CdHg3Te4 (space group Pmn21), -2.25% biaxial strain in the (001) plane
functional: HSE06
calculated band-gap energy: 0.32 eV

CdCoF5 (space group Immm), +3.6% shear strain between [010] and [001]
functional: PBEsol
calculated band-gap energy: 0.00 eV

FePdNi (space group I4mm)
functional: PBEsol
calculated band-gap energy: 0.00 eV

CaBi2S4 (calcium bismuth sulfide) (space group I422), at the lattice parameters of CaIn2S4
functional: HSE06
calculated band-gap energy: 0.00 eV

Pb2Cd2S3Se (space group Pmm2)
functional: HSE06
calculated band-gap energy: 1.73 eV

Ag4SrCS (space group P-6m2), at the lattice parameters of Na4SrCS
functional: r2SCAN
calculated band-gap energy: 0.00 eV

Mn-Ir-Co-Al compound MnIrCoAl (space group P4/nmm), uniaxial strain ∥ [001]: +0.8%
functional: PBEsol+DMFT
calculated band-gap energy: 0.00 eV

C34H44 (space group P-1), external pressure of 1.5 GPa
functional: HISS
calculated band-gap energy: 2.25 eV

Cr-Mn-Pt compound CrMnPt6 (space group P4/mmm), +2% biaxial strain in (110), no Poisson relaxation
functional: r2SCAN
calculated band-gap energy: 0.00 eV

BaAl2PbO6 (barium aluminum lead oxide) (space group R-3)
functional: HLE16
calculated band-gap energy: 3.22 eV

LiF2H (space group R-3m)
functional: LDA
calculated band-gap energy: 8.12 eV

CrPS3 (space group C2/m), at the lattice parameters of CrPSe3
functional: rev-vdW-DF2
calculated band-gap energy: 0.00 eV

Li2MgSi (lithium magnesium silicide) (space group F-43m)
functional: LDA
remark: doubtful: the gap is so narrow that the bands may be crossed or inverted
calculated band-gap energy: 0.09 eV

TaRu2Al5 (space group I4/mmm), at 6 GPa
functional: SCAN
calculated band-gap energy: 0.00 eV

ZrCo5 (space group Cmmm)
functional: LDA (VWN)
calculated band-gap energy: 0.00 eV

ZrTaMo4 (space group Cmmm), +2.4% shear strain between [010] and [001]
functional: WC
calculated band-gap energy: 0.00 eV

SrB2PbO6 (space group R-3)
functional: r2SCANh
calculated band-gap energy: 3.50 eV

beta-GaSe (space group P63/mmc), +1% uniaxial strain along [0001]
functional: LDA
calculated band-gap energy: 0.89 eV
observed: unstrained GaSe (P63/mmc): band gap = 2.0 eV

SnSiO4 (space group P312), under biaxial strain of -1.5% in the (0001) plane
functional: SCAN+rVV10
remark: doubtful: the cell's symmetry or starting geometry may have kept it from a lower structure
calculated band-gap energy: 2.43 eV

Ti3PtS8 (titanium platinum sulfide) (space group R-3m)
functional: HSE06+D3
calculated band-gap energy: 0.80 eV

MnFe3 (space group Pmma)
functional: LDA
calculated band-gap energy: 0.00 eV

ZrAgSb (zirconium silver antimonide) (space group Pnma)
functional: HSE06
calculated band-gap energy: 0.00 eV

Ru-Ir compound Ru5Ir (space group Amm2)
functional: PBEsol
calculated band-gap energy: 0.00 eV

Sn3Br2I4 (space group P-3m1), external pressure of 6 GPa
functional: HSE06
calculated band-gap energy: 1.71 eV